First-principles data

* Mo<sub>3</sub>WO<sub>12</sub> [Cm], -1.2% biaxial strain in the (001) plane: PBEsol cell volume per atom 13.9 Å3/atom
* TiO<sub>2</sub>-II, -1.2% uniaxial strain along [010]: PBEsol+U cell volume per atom 10.4 Å3/atom; vs observed: unstrained TiO2 (P42/mnm): volume 10.39 Å³/atom (diffraction)
* Sc2S [P4/nmm], -0.75% biaxial strain in the (100) plane: PET-OMat-S (machine-learned potential) cell volume per atom 20.7 Å3/atom
* Hf4CN3 [Cmmm]: r2SCAN cell volume per atom 11.7 Å3/atom
* zincblende BeTe, -1.2% biaxial strain in the (110) plane: vdW-DF3-opt1 cell volume per atom 21.9 Å3/atom
* BaYCuSe<sub>3</sub> [Cmcm]: PBEsol cell volume per atom 24.8 Å3/atom
* Pb2SSe [P-4m2]: PBEsol cell volume per atom 36.9 Å3/atom
* PtAsS [Pmn2<sub>1</sub>]: PBEsol cell volume per atom 18.1 Å3/atom
* L12 TiPd<sub>3</sub> [Pm-3m], +1.5% biaxial strain in the (111) plane: r2SCAN cell volume per atom 15.0 Å3/atom; vs observed: unstrained TiPd3 (Pm-3m): volume 13.94 Å³/atom (diffraction)
* LaGaOSeS [P21/m]: BEEF-vdW cell volume per atom 20.1 Å3/atom
* Hf<sub>2</sub>As<sub>3</sub>S [P4mm]: MACE-MPA-0 (machine-learned potential) cell volume per atom 18.6 Å3/atom
* CdAlSbTe [R3m]: PBEsol cell volume per atom 31.5 Å3/atom
* Sc2AlN3 [P-3m1], -0.5% biaxial strain in the (0001) plane: MACE-MPA-0 (machine-learned potential) cell volume per atom 10.4 Å3/atom
* WAs<sub>2</sub> [C2/m], +0.5% biaxial strain in the (001) plane: MS-B86bl cell volume per atom 16.9 Å3/atom
* Mg<sub>4</sub>YSc<sub>3</sub>Ir<sub>2</sub> [Amm2]: r2SCAN+SOC cell volume per atom 21.6 Å3/atom
* HfNb2MoO6 [R3]: PET-OMat-S (machine-learned potential) (remark: doubtful: it relaxed to a cell whose proportions differ from the given one's by over 8%) cell volume per atom 12.4 Å3/atom